Simulation summary

## ilmenite-type LiTaO3 in R-3, neutral Li vacancy, 40-atom cell
DFT (PBE) results
net spin moment of the cell: 0.999 μB
largest spin moment on one atom: 0.062 μB

## TiIrO₄ in Cmmm, no. 65, neutral interstitial N, vs. pure elements, 24 atoms/cell
DFT (PBEsol) results
formation energy: 3.59 eV

## (110)-oriented YLuN₂ surface in P4/mmm, no. 123, 7.1 Å slab
DFT (LDA) results
ionization potential: 3.45 eV

## FeGa₃ in P4₂/mnm, no. 136
DFT (PBEsol) results
volume: 15.6 Å³ per atom
expt.: volume 16.12 Å³/atom (diffraction)

## Ru in Fm-3m, Ni substituting for Ru, 1 in 27
MACE-MPA-0 (machine-learned potential) results
substitution energy: 0.19 eV

## MgCdTi₂O₆ in R3, no. 146, neutral Ti-on-Mg antisite, vs. pure elements, 40 atoms/cell
DFT (PBEsol) results
formation energy: 0.81 eV

## TiTaC2 in R-3m, (11-20) surface, 4.6 Å film
DFT (PBE) results
work function: 4.06 eV

## (0001)-oriented alpha-Zr surface in P6₃/mmc, no. 194, 12.8 Å slab
DFT (PBE) results
density of states within about 0.2 eV of the Fermi level: 1.286 states/eV per atom

## (100)-oriented In₂AlSb₂As surface in Imm2, no. 44, 6.6 Å slab
r2SCAN+D3(BJ) results
ionization potential: 4.92 eV

## SnSb₂S₂Te₂ in R3m, no. 160, 2D sheet, 1-layer slab
r2SCAN+rVV10 results
calculated band gap: 0.52 eV

## In₂Ga₂AlAs₅ in Cm, no. 8
MS2 results
calculated gap between filled and empty levels: 0.161 eV

## (11-20)-oriented ferroelectric LiNbO₃ surface in R3c, no. 161, 10.3 Å slab
DFT (PBEsol) results
electron affinity: 3.86 eV
expt.: LiNbO3 (R3c): electron affinity 1.5 eV